Calculations on rock-salt CrN [Fm-3m] with DFT-r2SCAN (remark: not the ground state) yield a net magnetic moment μ of 1.47 μB/atom.
With DFT-r2SCAN, we obtain for Rb$_2$V$_2$CrO$_7$ [P$\bar{4}$2$_1$m, #113] a net magnetic moment μ of 0.33 μB/atom.
Calculations on LaFe$_4$Sb$_{12}$ [Im$\bar{3}$, #204] with DFT-r2SCAN yield a net magnetic moment μ of 0.06 μB/atom.
Calculations on Fe$_5$Co$_3$Ni$_2$ [Cmmm, #65] with PW91 yield a net magnetic moment μ of 1.81 μB/atom.
With PBE+U, we obtain for Li$_3$CuV$_2$O$_6$ [C2/m, #12] a net magnetic moment μ of 0.17 μB/atom.
Calculations on a two-dimensional crystal of VSSe (in-plane strain: +1%, biaxial) with DFT (LDA) yield a net magnetic moment μ of 0.00 μB/atom.
With DFT-PBE, we obtain for LiCo$_2$O$_4$ [P2/m, #10] (ε = +1.5% along [010], all other strain components zero) (remark: doubtful) a net magnetic moment μ of 0.14 μB/atom.
With DFT-PBEsol, we obtain for NiMo [P4/mmm, #123] (same cell size and shape as NiFe) a net magnetic moment μ of 0.00 μB/atom.
With revPBE, we obtain for Fe4Co3Pd [P4/mmm] (on the lattice of Fe4Co3Ni) a net magnetic moment μ of 2.11 μB/atom.
Calculations on VReS4 [P-3m1] with PBE+D3(BJ) yield a net magnetic moment μ of 0.10 μB/atom.
Calculations on 1T-VS$_2$ (same cell size and shape as PtS$_2$) with PBE+D3(BJ) yield a net magnetic moment μ of 0.38 μB/atom.
Calculations on HgMnSTe [P4/mmm, #123] (under an applied pressure of 1.5 GPa) with DFT-PBE yield a net magnetic moment μ of 1.21 μB/atom.
With SCAN, we obtain for WCrSe$_6$ [P4/mmm, #123] (remark: doubtful) a net magnetic moment μ of 0.27 μB/atom.
Calculations on HfTiN$_2$ [P$\bar{6}$m2, #187] with DFT-PBE yield a net magnetic moment μ of 0.17 μB/atom.
Calculations on Eu$_3$Ni$_4$Al$_4$ [I$\bar{4}$3m, #217] with PBE+U yield a net magnetic moment μ of 1.94 μB/atom.
With DFT-r2SCAN, we obtain for LaTiO$_3$ [P3m1, #156] (same cell size and shape as LaYO$_3$) a net magnetic moment μ of 0.20 μB/atom. Measurements on unstrained LaTiO3 (phase not stated) find a saturation moment per atom of 0.0014 μB (polycrystal, 4.2 K, weak ferromagnet, approximate value).
Calculations on Na$_2$NiSiO$_4$ [Pc, #7] with PBE+U yield a net magnetic moment μ of 0.25 μB/atom.
With LDA (VWN), we obtain for Ni a net magnetic moment μ of 0.61 μB/atom. Experiment gives it a saturation moment per atom of 0.6 μB (bulk value).
Calculations on ZrFe$_6$Ge$_6$ [P6/mmm, #191] (-2.4% isotropic strain within the (11$\bar{2}$0) plane) with LDA (VWN) yield a net magnetic moment μ of 0.57 μB/atom.
Calculations on Co [Fm$\bar{3}$m, #225] with DFT-PBE yield a net magnetic moment μ of 1.67 μB/atom. In the lab, Co (Fm-3m) shows a saturation moment per atom of 1.753 μB (fcc, 0 K).
Calculations on Co$_2$FeSi [Fm$\bar{3}$m, #225] with DFT-r2SCAN yield a net magnetic moment μ of 1.49 μB/atom. As measured, Co2FeSi (Fm-3m) has a saturation moment per atom of 1.48 μB (1.8 K, SQUID magnetometry).
Calculations on PtPd$_4$CoSi$_3$ [Pm, #6] with DFT-PBEsol yield a net magnetic moment μ of 0.09 μB/atom.
With revPBE, we obtain for CrTiCN [Cm] (+1.2% uniaxial strain along [010]) a net magnetic moment μ of 0.00 μB/atom.
With DFT-PBEsol, we obtain for CrSSe [P3m1, #156] (+1% isotropic strain within the (0001) plane) a net magnetic moment μ of 0.72 μB/atom.
With DFT-PBEsol, we obtain for RhCo$_4$Ag [P$\bar{6}$, #174] (+1.5% isotropic strain within the (10$\bar{1}$0) plane) a net magnetic moment μ of 1.32 μB/atom.
Calculations on orthorhombic YCrO$_3$ (-1% isotropic strain within the (100) plane) with DFT-PBEsol (remark: not the ground state) yield a net magnetic moment μ of 0.60 μB/atom.
Calculations on CrTaS$_4$ [Cmmm, #65] (ε = +1.5% along [010], all other strain components zero) with DFT-PBE yield a net magnetic moment μ of 0.45 μB/atom.
With DFT-HSE06, we obtain for La$_2$FeAlO$_6$ [Fm$\bar{3}$m, #225] (under an applied pressure of 2.5 GPa) a net magnetic moment μ of 0.30 μB/atom.
With vdW-DF-cx, we obtain for IrCo$_3$ [R$\bar{3}$m, #166] a net magnetic moment μ of 1.21 μB/atom.
Calculations on Fe6Zn2BN [P4/mmm] with DFT-PBE yield a net magnetic moment μ of 0.88 μB/atom.
Calculations on CuAlCr$_4$S$_8$ [F$\bar{4}$3m, #216] (+2% isotropic strain within the (111) plane) with DFT-PBE yield a net magnetic moment μ of 0.85 μB/atom.
With DFT-PBE, we obtain for MnFePt6 [P4/mmm] (+1% biaxial strain in the (001) plane) a net magnetic moment μ of 1.10 μB/atom.